Crystal; experiment; Method; Volume by the RPA [Å³ per atom]
B2 zirconium cobalt; volume 16.09 Å³/atom (diffraction); the RPA on the volume (on r²SCAN's orbitals); 16.29
jervisite (NaScSi2O6); volume 11.38 Å³/atom (diffraction); the RPA on the volume (on PBEsol's orbitals); 11.41